Simulation summary

NaGaS2 [Pna21]
functional: DFT (r2SCAN)
cell volume per atom: 23.1 Å3/atom

LiAuF4 [I4/mcm]
functional: r²SCAN+rVV10
cell volume per atom: 11.9 Å3/atom
observed: LiAuF4 (C2/c): volume 12.22 Å³/atom (diffraction)

LaGaWO6 [P312]
functional: DFT (r2SCAN)
cell volume per atom: 13.2 Å3/atom

LiScPt2 [Fm-3m]
functional: DFT (r2SCAN)
cell volume per atom: 15.5 Å3/atom

Eu2CuCoO6 [C2/m]
functional: r²SCAN+U
cell volume per atom: 11.1 Å3/atom

NaSrSb [P-62m]
functional: DFT (r2SCAN)
cell volume per atom: 31.9 Å3/atom

WTeO6 [R-3]
functional: DFT (r2SCAN)
cell volume per atom: 12.2 Å3/atom

Y2Pd2In [P4/mbm]
functional: DFT (r2SCAN)
cell volume per atom: 22.0 Å3/atom

Al2GeI2 [I-4m2]
functional: r²SCAN+rVV10
cell volume per atom: 31.6 Å3/atom

LiRh2Sn [Fm-3m]
functional: DFT (r2SCAN)
cell volume per atom: 14.5 Å3/atom

Ti2O3F2·4H2O [C2/m]
functional: r²SCAN+rVV10
cell volume per atom: 9.2 Å3/atom

SrAs2 [P21/m]
functional: hybrid DFT (HSE06)
cell volume per atom: 25.8 Å3/atom

FeInO3 [R3m]
functional: DFT (r2SCAN)
cell volume per atom: 11.8 Å3/atom
observed: FeInO3 (P63/mmc): volume 11.67 Å³/atom (296 K, diffraction)

ScC [C2/m]
functional: DFT (r2SCAN)
cell volume per atom: 13.1 Å3/atom

hexagonal LiZnSb
functional: DFT (r2SCAN)
cell volume per atom: 20.3 Å3/atom

Lu2AgAuO4 [P2/m]
functional: DFT (r2SCAN)
cell volume per atom: 15.6 Å3/atom

Li2CdSb [F-43m]
functional: DFT (r2SCAN)
cell volume per atom: 21.4 Å3/atom

Ac2O2(CN2) [P-3m1]
functional: r²SCAN+rVV10
cell volume per atom: 18.1 Å3/atom

dolomite-type MgCd(CO3)2 [R-3]
functional: DFT (r2SCAN)
cell volume per atom: 10.3 Å3/atom
observed: volume 10.30 Å³/atom (diffraction)

NpIr2 [Fd-3m]
functional: DFT (r2SCAN)
cell volume per atom: 18.1 Å3/atom
observed: volume 17.64 Å³/atom (diffraction)

Li7SrAg [P4/mmm]
functional: DFT (r2SCAN)
cell volume per atom: 23.2 Å3/atom

Pt3TlInSe2 [R-3m]
functional: DFT-PBE
cell volume per atom: 24.0 Å3/atom

YHg3 [P63/mmc]
functional: r²SCAN+rVV10
cell volume per atom: 22.9 Å3/atom
observed: volume 22.56 Å³/atom (diffraction)

K2W2O7 [P21/c]
functional: DFT (r2SCAN)
cell volume per atom: 14.6 Å3/atom
observed: volume 14.36 Å³/atom (diffraction)

antifluorite Na2S [Fm-3m]
functional: r²SCAN+rVV10
cell volume per atom: 22.7 Å3/atom
observed: volume 23.39 Å³/atom (diffraction)

SbI2F6 [Fmmm]
functional: optB86b-vdW
cell volume per atom: 20.9 Å3/atom

Co2AlGe2 [P-3m1]
functional: DFT (r2SCAN)
cell volume per atom: 13.2 Å3/atom

Lu2ScRuC4 [Immm]
functional: DFT (r2SCAN)
cell volume per atom: 12.4 Å3/atom

GeO2 [P-31m]
functional: DFT (r2SCAN)
cell volume per atom: 9.1 Å3/atom
observed: GeO2 (P42/mnm): volume 9.21 Å³/atom (diffraction)

InGe2SCl [P3m1]
functional: vdW-DF3-opt2
cell volume per atom: 26.2 Å3/atom

Cs2PtP2 [I4/mmm]
functional: DFT (r2SCAN)
cell volume per atom: 44.8 Å3/atom

Ba2MoO5 [P4mm]
functional: r²SCAN+U
cell volume per atom: 17.8 Å3/atom